Computed values

## ε-Cu3Sn [Cmcm]
PBE results
lattice constant a: 5.538 Å
lattice constant b: 48.610 Å
lattice constant c: 4.339 Å
measured: a = 5.521, b = 47.781, c = 4.334 Å (293 K, diffraction, on the paper's own axes)

## orthorhombic BaFeF4 [Cmc21, orthorhombic]
PBE+D3 results
lattice constant a: 4.316 Å
lattice constant b: 14.998 Å
lattice constant c: 5.717 Å
measured: a = 4.24 Å (on the paper's own axes)

## tetragonal HfAu [P4/nmm, tetragonal]
PBE results
lattice constant a: 3.510 Å
lattice constant c: 6.367 Å
measured: a = 3.46 Å (TiCu type (B11))

## pyrochlore La2Hf2O7 [Fd-3m]
AM05 results
lattice constant a: 10.718 Å
measured: a = 10.792 Å (polycrystal, 295 K, synchrotron X-ray diffraction)